We ran r2SCAN+U on Ca₃Cr₂O₇ (I4/mmm, no. 139) and found that its cell volume per atom is 11.3 Å^3/atom.
When C₃H₉Cl₃MnN₂O₂ (Pca2₁, no. 29) is calculated with r2SCAN+U+rVV10, the cell volume per atom is 11.9 Å^3/atom. Experimentally, it has a volume of 12.39 Å³/atom (293 K, diffraction).
We ran r2SCAN+rVV10 on C16H13N3O5 (P21) and found that its cell volume per atom is 9.5 Å^3/atom.
We ran r²SCAN on LaMn₅Ge₃ (Cmcm, no. 63) and found that its cell volume per atom is 18.0 Å^3/atom.
When YPO (Pnma, no. 62) is calculated with r²SCAN, the cell volume per atom is 14.5 Å^3/atom.
We ran r²SCAN on Ba₂LaAg₂TaO₈ (P4/mmm, no. 123) and found that its cell volume per atom is 14.8 Å^3/atom.
When TaW₆Mo (P4/mmm, no. 123) is calculated with r²SCAN, the cell volume per atom is 16.1 Å^3/atom.
When Sr₂YVO₆ (C2/m, no. 12) is calculated with r²SCAN, the cell volume per atom is 13.2 Å^3/atom.
We ran r²SCAN on HfIr₂Pt (P4/mmm, no. 123) and found that its cell volume per atom is 15.5 Å^3/atom.
When ScHf₃ (Pmm2, no. 25) is calculated with r²SCAN, the cell volume per atom is 22.7 Å^3/atom.
When LaNiCuGa₅ (Imm2, no. 44) is calculated with r²SCAN, the cell volume per atom is 17.1 Å^3/atom.
When CaGa6Al2 (Immm) is calculated with r²SCAN, the cell volume per atom is 19.5 Å^3/atom.
When Y4AgGa12 (Im-3m) is calculated with r²SCAN, the cell volume per atom is 19.0 Å^3/atom.
We ran r²SCAN on K2LiZnF6 (Fm-3m) and found that its cell volume per atom is 12.5 Å^3/atom.
We ran r²SCAN on Li₂Ti₂CoRhSn₂ (P-4m2, no. 115) and found that its cell volume per atom is 14.7 Å^3/atom.
We ran r²SCAN on CaSeO₄ (I4₁/amd, no. 141) and found that its cell volume per atom is 13.7 Å^3/atom.